First-principles data

compound  space group  measured  functional  cell volume per atom [Å³/atom]
Cs2SrSiSe4  P21/c  -  DFT (r2SCAN)  33.9
orthorhombic LuNi2CuZn2  Cmmm  -  DFT (r2SCAN)  14.3
hexagonal ordered W0.5Mo0.5Se2  P-6m2  -  r2SCAN+rVV10  20.7
rhombohedral Ba2Sn3O8  R-3m  -  DFT (r2SCAN)  16.4
orthorhombic In5S5Br  Pmn2_1  volume 23.90 Å³/atom (diffraction)  r2SCAN+rVV10  24.2
hexagonal KVMo2Se6  P-62m  -  DFT (r2SCAN)  25.3
rhombohedral TlMg2SbO6  R3  -  r2SCAN+rVV10  11.5
tetragonal LuHfN2  P4/mmm  -  DFT (r2SCAN)  12.3
rhombohedral NaCaLa6Al12Th8Si12O20  R-3m  -  DFT (r2SCAN)  18.4
orthorhombic Li2HgSiSe4  Pmn2_1  -  r2SCAN+rVV10  23.7
tetragonal Y2GaPb5  P4/mmm  -  DFT (r2SCAN)  27.1
AgCd3Ga5AlN6  P3m1  -  DFT (r2SCAN)  13.6
orthorhombic Hf2SnO6  Pbcn  -  hybrid DFT (HSE06)  12.1
cubic thorium dinitride (ThN2)  Pa-3  -  DFT (r2SCAN)  14.9
tetragonal Ag2BeSiO4  I-4  -  DFT (r2SCAN)  11.1
rhombohedral niobium(IV) sulfide (NbS2)  R-3m  -  rev-vdW-DF2  19.3
Ta8WOsSb2  P4mm  -  r2SCAN+rVV10  18.6
triclinic Mg2AsI6Br  P-1  -  hybrid DFT (HSE06)  44.3
GeSiB31As31  R3m  -  hybrid DFT (HSE06)  13.8
orthorhombic LiCu2VS4  P222  -  DFT (r2SCAN)  20.7
orthorhombic potassium trifluorochromate(II) (KCrF3)  Pnma  KCrF3 (I4/mcm): volume 14.69 Å³/atom (diffraction)  DFT (r2SCAN)  14.5
orthorhombic Sn5Ge  Ccce  -  DFT (r2SCAN)  34.0
Ba3Ir  Cmcm  -  optB86b-vdW  40.0
hexagonal Ag3CdGa2  P-62m  -  DFT (r2SCAN)  17.6